DFT results

compound  space group  case  theory  remark  result  experiment
WS2 doped to 10^20.5 cm⁻³ with niobium, grown at 1100 °C in 10^−3.5 bar of hydrogen with the anion chemical potential a fraction 0.85 of the way from the anion-poor to the anion-rich limit, and subsequently annealed at 425 °C  -  -  HSE06 with charged-cell correction  hydrogen from H2 or its compound with the anion, whichever gives it the lower chemical potential  acceptor level 0.177 eV  -
tetragonal La5Si3 (112)  I4/mcm, #140  -  GGA-PBE  -  surface energy 0.87 J/m²  -
Ge, doped with 10^20.15 cm⁻³ Ga, grown at 700 °C  -  -  VASP (PBEsol with hybrid band edges)  -  log10 of the holes per cm³ 20.15; acceptor level 0.00817 eV; log10 of the compensating charge per cm³ 13.09; log10 of the solubility per cm³ 20.49; supersaturation -0.217 eV  -
Cs2AgBiBr6  Fm-3m  -  r²SCAN+rVV10  -  net moment 0.00 μB per atom  -
tetragonal Ni2OsIr2Pt  P4/mmm, #123  -  r²SCAN  -  volume 13.2 Å³ per atom  -
tetragonal Ti5CuSb2 (001)  I4/mcm, #140  -  r²SCAN  -  work function 3.58 eV  -
Ti4Bi2H  I4/mmm  (001) surface  r²SCAN+rVV10  -  work function 3.50 eV  -
ThCr2Si2-type BaRh2As2  I4/mmm  (001) surface, another cut  r²SCAN+rVV10  -  surface energy 0.92 J/m²  -
ilmenite-type lithium tantalate  -  -  DD-r²SCANH with spin-orbit coupling  -  excess of the least direct gap over the band gap by DD-r2SCANH 0.03 eV  -
F with coordination number 3 in ZrO2 at a chemical potential offset Δμ(O) = −1.6 eV  -  -  HSE  Fermi level 2 eV below the conduction edge  formation energy 0.262 eV  -
atom of indium dislodged from its site in an AlAs lattice held at +2.3% strain  -  -  PBEsol with the dimer method  -  barrier against return 0.219 eV  -
tetragonal NaZnP  P4/nmm, #129  -  r²SCAN+rVV10  -  net moment 0.00 μB per atom  -
WMoC2  P-6m2  -  r²SCAN  -  density 12.15 g/cm³; energy above competing phases 2 meV/atom; cohesive energy 7.37 eV/atom; states at Fermi level 0.17 per eV per atom  -
monoclinic RhPdSb2 (011)  P21/m, #11  -  learned potential, on a structure that it relaxed and DFT didn't  -  adsorption energy of C by a learned potential, on a structure that it relaxed and DFT didn't 4.08 eV; adsorption energy of CH3 by a learned potential, on a structure that it relaxed and DFT didn't 0.80 eV; adsorption energy of C less that of CH3 by a learned potential, on a structure that it relaxed and DFT didn't 3.28 eV  -
Sc3Si5-contacted silicon with 1/3 In occupancy of plane 1 at a doping level of 3×10²⁰/cm³  -  -  Ours   (PBE)  -  electron barrier 0.249 eV; work of separation 2.60 J/m²; Fermi level's depth in the slab's own bands 0.00 eV; log10 of the p-type contact resistivity -8.80 Ω cm²  -
MoSe2 (dopant: Ta, doping density: 10^20.55/cm³, growth: 1100 °C at anion share 0.7)  -  -  Ours   (r²SCAN)  an upper limit  log10 of the compensating charge per cm³ 12  -
tetragonal KLaHfO4  P-421m, #113  -  HSE  -  computed band gap 5.58 eV  -
Si wafer with 1×10¹⁸ atoms/cm³ B in the bulk and 1×10²¹ atoms/cm³ P initially in the top 30 nm after a 1250 °C, 0.1 s drive-in at 0.4× the interstitial level  -  -  VASP (LDA)  -  sheet resistance 106 Ω/sq; active dopant at the surface 40.7 10¹⁹ cm⁻³  -
rhombohedral Ba3Gd2Y2O9  R3, #146  -  r²SCAN  -  volume 17.3 Å³ per atom  -
hexagonal Pt2TlSb  P-6m2, #187  -  r²SCAN+rVV10  -  net moment 0.00 μB per atom  -
fergusonite LaNbO4  C2/c  -  HSE  -  computed band gap 5.26 eV  band gap = 4.35 eV (monoclinic fergusonite, powder, UV-vis diffuse reflectance)
tetragonal AcGaGe (112)  I-4m2, #119  -  r²SCAN  -  work function 3.51 eV  -
YNbN2  R-3m  -  r²SCAN  -  volume 12.3 Å³ per atom  -
tetragonal Ta4AsSe  P4mm, #99  -  r²SCAN  -  energy of formation -0.48 eV per atom  -
tetragonal TmAgS2  I41md, #109  -  HSE  4f levels left out  computed least direct gap 3.17 eV  -
NdCoAl4  Pmma  -  r²SCAN  -  density 4.91 g/cm³; energy above competing phases -2 meV/atom; states at Fermi level 0.25 per eV per atom  -
tetragonal SrNi2Sb2  I4/mmm, #139  -  r²SCAN+rVV10  -  net moment 0.00 μB per atom  -
strontium in Ga17In19N36 of thickness 6 nm  -  -  VASP (PBE+U)  -  level above the valence edge 0.7611 eV  -
rhombohedral CsPd2Ag  R-3m, #166  -  r²SCAN  -  energy of formation 0.06 eV per atom  -
cubic ZrPtGe  F-43m, #216  -  HSE  -  computed band gap 1.59 eV  -
Na2ZrO3  C2/m  -  evGW0 from r²SCAN  -  least direct gap by evGW0 7.43 eV  -
tetragonal KYNi4Ge4  P4/mmm, #123  -  r²SCAN  -  net moment 0.00 μB per atom  -